Q: What does GGA-PBEsol give for IrAl6 (Cmcm)?
A: The density is 5.37 g cm⁻³, the E<sub>compound</sub> − E<sub>competing</sub> phases is 67 meV per atom and the electronic density of states at the Fermi level N(E<sub>F</sub>) is 0.36 per eV per atom.

Task: estimate the r²SCAN+rVV10 result for mercury germanide (Hg<sub>3</sub>Ge<sub>23</sub>) (Pm-3n).
Answer: compression modulus 68 GPa

Q: What does r²SCAN give for SrIrO3 (Pnma) (no spin)?
A: The V/N is 13.6 A^3/atom.

Task: estimate the r²SCAN+rVV10 result for diindium triselenide (In<sub>2</sub>Se<sub>3</sub>) (P-3m1).
Answer: compression modulus 35 GPa
When In2Se3 (beta' (monoclinic, layered), C2/m) is measured, the bulk modulus is 41.7 GPa (powder, synchrotron XRD in diamond anvil cell).

Q: What does r²SCAN give for zirconium osmium boride (ZrOsB) (P-62m)?
A: The density is 12.07 g cm⁻³, the cohesive energy E<sub>c</sub> is 7.37 eV per atom and the electronic density of states at the Fermi level N(E<sub>F</sub>) is 0.26 per eV per atom.

Task: estimate the r²SCAN+rVV10 result for strontium niobium oxide (Sr<sub>10</sub>Nb<sub>6</sub>O<sub>25</sub>) (P-6).
Answer: V/N 17.2 A^3/atom

Q: What does r²SCAN+rVV10 give for the (103) surface of barium nickel germanide (BaNi<sub>2</sub>Ge<sub>2</sub>) (I4/mmm) (spin polarisation off)?
A: The surface energy σ is 0.93 J m⁻².

Q: What does r²SCAN+rVV10 give for Be<sub>4</sub>ON<sub>2</sub> (Fd-3m)?
A: The density is 2.75 g cm⁻³, the E<sub>compound</sub> − E<sub>competing</sub> phases is 194 meV per atom and the cohesive energy E<sub>c</sub> is 5.57 eV per atom.

Q: What does r²SCAN+rVV10 give for OsC<sub>2</sub>O<sub>2</sub>I<sub>2</sub> (Pbca)?
A: The V/N is 23.8 A^3/atom.

Task: estimate the r²SCAN result for barium lead tungsten oxide (BaPb<sub>9</sub>W<sub>10</sub>O<sub>40</sub>) (I-4).
Answer: compression modulus 74 GPa

Q: What does r²SCAN give for bismuth tantalate (BiTaO<sub>4</sub>) (Pbcn)?
A: The magnetization M is 0.00 μ_B/atom.

Q: What does r²SCAN+U give for NaMg<sub>7</sub>GeV<sub>15</sub>O<sub>32</sub> (P1)?
A: The compression modulus is 171 GPa.

Task: estimate the r²SCAN+rVV10 result for lithium copper telluride (Li<sub>12</sub>Cu<sub>10</sub>Te<sub>11</sub>) (C2).
Answer: G-modulus 33 GPa and Young's modulus 82 GPa

Task: estimate the a calculation of effective masses (r²SCAN on HSE06+D3's structure, without spin-orbit coupling) result for (C<sub>3</sub>AsN<sub>3</sub>BrF<sub>7</sub>)(C<sub>3</sub>AsN<sub>3</sub>F<sub>8</sub>)<sub>3</sub> (P1).
Answer: lightest principal electron mass 19.83 mₑ, DOS effective mass of electrons m<sub>de</sub> 11.42 mₑ, energy separation to the next conduction band at the CBM 0.08 eV, minimum energy separation to the next conduction band for states near the CBM 0.06 eV, energy separation between the CBM and the opposite-spin conduction band edge 0.00 eV and hole DOS mass 16.42 mₑ

Q: What does r²SCAN give for gold hafnium oxide (Au<sub>4</sub>Hf<sub>3</sub>O<sub>8</sub>) (R-3m)?
A: The ΔE<sub>f</sub> is -2.11 eV per atom.

Q: What does r²SCAN give for sodium erbium iridium sulfide (Na<sub>3</sub>Er<sub>2</sub>IrS<sub>6</sub>) (C2/m)?
A: The compression modulus is 55 GPa.